In the lab, CaZnF4 (I41/a) shows a volume of 13.00 Å³/atom (diffraction). With HSE06 hybrid DFT, we obtain for CaZnF4 [I41/a] an atomic volume of 13 A^3/atom.